First-principles data

the (100) TiNbMo4 surface in Cmmm (thickness t = 8.9 Å) was studied in DFT (LDA) (remark: doubtful: it includes the strain energy of another functional's geometry), where its surface energy equals 2.97 J/m2.
TiCoSi in P-62m was studied in SCAN+rVV10, where its density of states within about 0.4 eV of the Fermi level equals 0.616 states/eV per atom.
Within DFT-PBEsol, the point defect N_C^0 (next to 6 Mo) in CrMo3C2N2 in P3m1 (32-atom simulation cell) is found to have a density of states within about 0.4 eV of the Fermi level of 0.386 states/eV per atom.
Co2Au10In3Sn in Cm was studied in PET-OMat-S (machine-learned potential) (remark: doubtful: the cell and its end members may not have kept one structure), where its energy of mixing from CoAu5In2 and CoAu5Sn2 in the Pm structure equals 4.717 meV/atom.
Ti2Sn2SSe7 in P1 was studied in rVV10, where its lattice constant a equals 6.715 Å, its lattice constant b equals 7.003 Å and its lattice constant c equals 7.003 Å.
Within DFT (r2SCAN), CaZnIn2N2 in Imma is found to have a mean distance from Zn to its 5 nearest neighbours of 2.405 Å.
Within HSE03, stishovite (SiO2) in P42/mnm is found to have a calculated widest gap near the Fermi level of 7.364 eV and a calculated gap between filled and empty levels of 7.364 eV. Experiment gives it an optical gap of 8.75 eV (single crystal, 290 K, optical absorption threshold).
Within DFT-PBEsol, the point defect V_Se^0 (next to 4 Ni) in PdNi5Se8 in I-4m2 (28-atom simulation cell, with respect to the elemental phases) is found to have a formation energy of 1.84 eV.